{"compound": "orthorhombic KAuS", "space_group": "Cmcm", "method": "the Bethe-Salpeter equation (on r²SCAN's bands)", "lowest singlet exciton binding energy from the Bethe–Salpeter equation [eV]": 0.470, "E(first bright exciton) − E(S1) [meV]": 241, "splitting between the lowest singlet and the first non-dark singlet [meV]": 0.000, "exciton singlet–triplet splitting [meV]": 25.8}
{"compound": "3R-AgScO2", "method": "r²SCAN", "formation energy from the elements [eV/atom]": -2.5}
{"compound": "monoclinic Y2PaRh2", "space_group": "C2/c", "method": "GGA-PBEsol", "formation energy from the elements [eV/atom]": -0.7}
{"compound": "orthorhombic CdGaAsS", "space_group": "Pmm2", "system": "carriers: holes", "method": "HSE06 with spin-orbit coupling where it matters, at 300 K", "valence-band DOS effective mass md* from HSE06 [mₑ]": 0.71}
{"compound": "ZrGe2", "space_group": "Cmcm", "method": "r²SCAN", "mean atomic volume [Å³/atom]": 18, "lab value": "volume 17.78 Å³/atom (diffraction)"}
{"compound": "cubic ZrPtGe", "space_group": "F-43m", "system": "carriers: holes", "method": "a thermal average over PBEsol's bands (fitted to HSE06's, with spin-orbit coupling)", "conductivity effective mass of holes from the HSE06 band structure [mₑ]": 0.709}
{"compound": "tetragonal Be19CrO20", "space_group": "P42/mmc", "method": "r²SCAN+U", "lowest optic-mode frequency ω_opt,min [cm⁻¹]": 32}
{"compound": "rhombohedral RbBaTiNbO6", "space_group": "R3m", "method": "r²SCAN", "remark": "without LO-TO splitting", "top zone-centre optical mode [cm⁻¹]": 825}
{"compound": "rhombohedral Ba3Lu2In2O9", "space_group": "R3", "method": "r²SCAN", "bulk modulus K [GPa]": 120}
{"compound": "tetragonal CaZrSb", "space_group": "P4/nmm", "method": "r²SCAN", "formation energy with respect to competing phases [meV per atom]": 17, "DOS at EF [per eV per atom]": 0.27}
{"compound": "tetragonal TaAu2(110) slab", "space_group": "I4/mmm", "method": "r²SCAN+rVV10", "workfunction [eV]": 5.0}
{"compound": "tetragonal Li2HfPd2Ag", "space_group": "P4/mmm", "method": "r²SCAN", "theoretical density [g cm⁻³]": 8.99, "cohesive energy [eV/atom]": 3.92, "DOS at EF [per eV per atom]": 0.265}
{"compound": "Co4Be17Al3", "space_group": "P-4m2", "method": "r²SCAN", "net spin moment [μB/atom]": 0.0}
{"compound": "orthorhombic BeGeP2", "space_group": "Pna21", "method": "r²SCAN", "net spin moment [μB/atom]": 0.0}
{"compound": "tetragonal ordered Cd0.25Zn0.75Te", "space_group": "I-42m", "method": "r²SCAN", "mean atomic volume [Å³/atom]": 30}
{"compound": "monoclinic Y4Cu2O7", "space_group": "C2/m", "system": "temperature: 300", "method": "Boltzmann equation in PET-MAD, on a structure that the potential relaxed and DFT didn't", "Tr(κL)/3 at room temperature (BTE, ML interatomic potential) [W m-1 K-1]": 6.65, "κL along the highest-κL direction (BTE, MLIP, 300 K) [W m-1 K-1]": 6.83, "lowest directional lattice thermal conductivity at room temperature from the Boltzmann transport equation with a machine-learning interatomic potential [W m-1 K-1]": 6.48, "ratio of maximum to minimum directional lattice thermal conductivity at room temperature from the Boltzmann transport equation with a machine learning interatomic potential": 1.05, "MLIP-BTE average κ_lat at room temperature with no isotope scattering [W m-1 K-1]": 6.70, "mean ratio of phonon linewidth to phonon frequency at room temperature from the Boltzmann equation with MLIP force constants [%]": 1.93}